Calculated properties

crystal, space group, system, method, calculated smallest direct gap [eV], expt.
monoclinic MoWS2Se2, Pm, +2% biaxial strain in the (001) plane, HSE06 hybrid DFT, 1.698, "MoWS2Se2 (alloy, P63/mmc): optical gap = 1.74 eV (nanostructure, UV-Vis absorbance)"
WMoTe4, -, sheet, PBE0@PBE, 2.360, -
Ga3AlN4, Pm, -, HSE06@PBE, 3.469, "Ga3AlN4 (alloy, P63mc): band gap = 3.95 eV (film, 106 nm, 300 K, spectroscopic ellipsometry)"
orthorhombic TiZr2HfO8, Amm2, -, HSEsol, 4.455, -
orthorhombic SnGeS2, Cmc21, -, HSE06 hybrid DFT, 1.622, -
orthorhombic SnO, Pmn21, -1.2% biaxial strain in the (010) plane, HSE06@PBE, 2.690, unstrained SnO (P4/nmm): smallest direct gap = 2.27 eV
rhombohedral GaInY2O6, R3, -, PBE0, 5.354, -
GaTlSSe, -, two-dimensional crystal, HSEsol, 1.236, -